formula	space group	system	functional	remark	result	expt.
BrLaO2Sr	Cmmm	-	r2SCAN+D3	-	calculated density 5.03 g/cc; formation energy ΔEcp relative to the most competing phases 24 meV/atom	-
ErAgTe2	P3m1	-	optB86b-vdW	-	formation energy per atom -0.84 eV per atom	-
CrF7Li4	F-43m	-	r2SCAN+U	-	calculated density 2.53 g/cc; formation energy ΔEcp relative to the most competing phases 25 meV/atom	-
kieserite-type ZnSeO4·H2O	-	-	r2SCAN	-	formation energy per atom -1.07 eV per atom	formation enthalpy = -983.07 kJ/mol for ZnSeO4(H2O) (298.15 K, solution calorimetry)
MnF3	C2/c	-	r2SCAN+U	-	maximum on-site magnetic moment 3.30 μB; energy advantage of parallel spin alignment over the best alternative arrangement 8.1 meV per magnetic atom	ordered moment = 4 μB (monoclinic, for Mn, 4.2 K)
Na2ZnSnS4	I-4	-	r2SCAN+rVV10	-	formation energy per atom -0.98 eV per atom	-
elpasolite Cs2F6KV	-	-	r2SCAN+U	the magnetic order is undecided	magnetic moment per atom 0.20 μB per atom	-
As2BLi3Se8	I-4	-	r2SCAN	-	mean atomic volume 23.4 A^3/atom	-
Ba3S5Ti	I4/mcm	-	PBE	-	magnetic moment per atom 0.00 μB per atom	-
Ca2NSr	Imma	-	r2SCAN	-	mean atomic volume 29.7 A^3/atom	-
calcite-type barium carbonate	-	-	PBE0	-	calculated smallest valence-to-conduction band separation at the same k-point 6.75 eV; calculated density 3.84 g/cc	BaCO3 (witherite, Pnma): density = 4.28 g/cm³ (approximate value)
F12K5Ni2	P4/m	-	r2SCAN+U	-	formation energy per atom -2.53 eV per atom	-
Fe4Ge3Ni5	I-4m2	-	PBEsol	-	maximum on-site magnetic moment 2.50 μB; spontaneous magnetization 0.89 T; absolute spin polarisation at the Fermi level 51 %; energy advantage of parallel spin alignment over the best alternative arrangement 62 meV per magnetic atom	-
Ba2SnTeS2	Cm	-	r2SCAN+rVV10	-	first-step mass loss due to S release 5.5 %	-
FeWCl5	C2/m	-	r2SCAN+U+rVV10	-	maximum on-site magnetic moment 3.56 μB; spontaneous magnetization 0.00 T; energy advantage of parallel spin alignment over the best alternative arrangement -236 meV per magnetic atom	-
AuBrSe	P21/c	-	r2SCAN+D4	-	calculated difference between the minimum direct gap and the fundamental band gap of the freestanding monolayer 0.00 eV; depth of the highest occupied state below the vacuum level in an isolated layer 7.22 eV; vacuum level difference across the freestanding monolayer 0.00 eV; calculated Eg(monolayer) − Eg(bulk) 0.08 eV; net magnetic moment per unit area of a freestanding monolayer 0 μB per nm²	-
Y2BiO3Br3	C2/m	-	r2SCAN	-	magnetic moment per atom 0.00 μB per atom	-
SrO2	Pa-3	-	HSE06	-	mean atomic volume 15.9 A^3/atom	SrO2 (I4/mmm): volume = 13.76 Å³/atom (diffraction)
BiLi11O8	Cm	spin-unpolarized	r2SCAN	-	mean atomic volume 9.0 A^3/atom	-
CsO5V2	P4/n	-	r2SCAN+U	-	formation energy per atom -2.46 eV per atom	-
CrMnO6Ti2	P1	-	r2SCAN+U	-	calculated density 4.70 g/cc	-
PbTi2O6	P-31m	-	r2SCANh	-	formation energy per atom -2.54 eV per atom	-
BaAc2O4	P63/mmc	-	HSE06	-	calculated smallest valence-to-conduction band separation at the same k-point 4.50 eV; calculated SOC-corrected band gap 4.13 eV	-
AcCoO3	Pm-3m	-	r2SCAN+U	-	maximum on-site magnetic moment 2.03 μB; spontaneous magnetization 0.39 T; energy advantage of parallel spin alignment over the best alternative arrangement 135 meV per magnetic atom	-
AuCsHg	Pnma	-	r2SCAN	-	calculated density 8.94 g/cc; formation energy ΔEcp relative to the most competing phases -5 meV/atom; cohesive energy (E_coh) 1.84 eV per atom; electronic density of states at the Fermi level N(EF) 0.21 per eV per atom	-
C2HgN2	I-42d	-	r2SCAN+D4	-	mean atomic volume 20.2 A^3/atom	volume = 20.64 Å³/atom (diffraction)
Br6GeTi	R-3	-	HSE06+D3	-	magnetic moment per atom 0.00 μB per atom	-
Ag2HgS4Sn	I-4	-	r2SCAN+rVV10	-	formation energy per atom -0.29 eV per atom	-
Cu6S8TaV	F-43m	gap: HSE06, wavelength: 589, thickness: 500	r2SCAN with independent particles and HSE06's gap, at 589 nm	-	n at 589 nm (for ħω < direct Eg) 2.82; double refraction at 589 nm (if that is longer than the direct-gap wavelength) 0.000	-
Mg(SO3F)2·2H2O	P-1	-	HSE06+D3	-	calculated band gap Eg 7.91 eV	-
spinel mercury chromite	-	-	r2SCAN	-	incompressibility 181 GPa	-
Cu3InSe5Sn	P1	-	r2SCAN+rVV10	-	calculated density 5.80 g/cc; formation energy ΔEcp relative to the most competing phases 21 meV/atom; cohesive energy (E_coh) 3.61 eV per atom	-